Simulation summary

Crystal	Space group	Case	Functional	Remark	V/N [Å³ per atom]	lab value
MoCo3	R-3m	-	EAM (force field)	-	12.2	MoCo3 (P63/mmc): volume 11.69 Å³/atom (diffraction)
1T-PtS2	P-3m1	-	optB88-vdW	-	19.1	volume 18.26 Å³/atom (diffraction)
monoclinic Pt₃CoFe₂	P2/m, no. 10	-	EAM (force field)	-	12.8	-
Fe5Pt4Pd	Pmmm	at 8 GPa	SevenNet-0 (machine-learned potential)	-	13.3	-
KAgPtF6	P312	-	OFR2	-	17.1	-
Fr2PdF5	P4/mmm	-	r2SCAN	-	23.2	-
MnTiO₃-II	-	-1.6% biaxial strain in the (0001) plane	r2SCAN	-	10.5	unstrained MnTiO3 (R-3): volume 10.89 Å³/atom (diffraction)
MgHg2Zn2Te5	R3m	-	r2SCAN	-	32.3	-
monoclinic Mo₃Ti₄	Cm, no. 8	at 15 GPa	PET-MAD-S 1.6 (machine-learned potential)	-	14.9	-
orthorhombic cadmium ferrite (CdFe₂O₄)	Imma, no. 74	-	r2SCAN+rVV10	-	11.5	-
rhombohedral Co₃CuRu₃	R3m, no. 160	-	PBEsol	-	11.9	-
WIr4Ag3	I4/mmm	-	HSE06	-	15.3	-
rhombohedral BaNa₄As₂	R3̄m, no. 166	-	HSE06	-	27.0	-
AlIn	Pmma	-	PBEsol	-	21.3	-
rhombohedral ScKSSe	R3m, no. 160	-	r2SCAN	-	24.6	-
Mn2Fe5Pd	Imm2	-	PBEsol	not the ground state	10.8	-
hexagonal Al₃Co₂W₃	P6̄2m, no. 189	-2.4% biaxial strain in the (11-20) plane	HSE06	-	13.9	-
tetragonal ordered Zr₀.₇₅Ti₀.₂₅O₂	I4̄2m, no. 121	-	PBEsol	-	10.9	-
hexagonal AlGaPd₂Mg₄	P6̄2m, no. 189	-	PBEsol	-	17.7	-
tetragonal GaCdZn₂Rh₈Sc₄	I4/mmm, no. 139	-	PET-OMat-S (machine-learned potential)	-	15.6	-
monoclinic HfCu₂Te₃	C2/m, no. 12	-1.2% uniaxial strain along [100]	HSE06	-	24.9	unstrained HfCu2Te3 (C2/m): volume 24.42 Å³/atom (diffraction)
cubic Ni₇Co	Fm3̄m, no. 225	-	r2SCAN	-	10.6	-
monoclinic GaHg₂AgS₂Se₂	Cm, no. 8	-	SevenNet-0+D3(BJ) (machine-learned potential)	-	25.1	-
Cu3Ga	Fm-3m	-	MACE-MPA-0 (machine-learned potential)	-	12.7	-
hexagonal Al₂FeZr₆	P6̄2m, no. 189	-	MACE-MPA-0 (machine-learned potential)	-	20.0	volume 20.29 Å³/atom (diffraction)
rhombohedral In₄KRb₃Sb₄H₄	R3m, no. 160	-	PBEsol	-	29.1	-
orthorhombic Zn₂NiIr₂Zr₃Mg	Amm2, no. 38	-	HSE03+SOC	-	17.1	-
trigonal Ti₂Hf₃Se₇Te₃	P3m1, no. 156	-	r2SCAN+D3(BJ)	-	25.4	-
Y4PSb3	Cmmm	-	MACE-MPA-0 (machine-learned potential)	-	28.1	-
orthorhombic InSbSTe₂	Imm2, no. 44	-	PBEsol	-	27.5	-
tetragonal In₄V₅	I4/mmm, no. 139	-	PBEsol	-	16.5	-
cubic lanthanum diphosphide (LaP₂)	Fm3̄m, no. 225	-	MACE-MPA-0 (machine-learned potential)	-	25.6	LaP2 (Cc): volume 22.77 Å³/atom (diffraction)